## TaZr2NbSi4 (Pmmm)
LAK results
calculated VBM–CBM gap: 0.0 eV

## cubic zirconium nitride, at a pressure of 10 GPa
PW91+SOC results
calculated VBM–CBM gap: 0.0 eV
expt.: ZrN (Fm-3m) at ambient pressure: band gap 0 eV (a metal, no gap)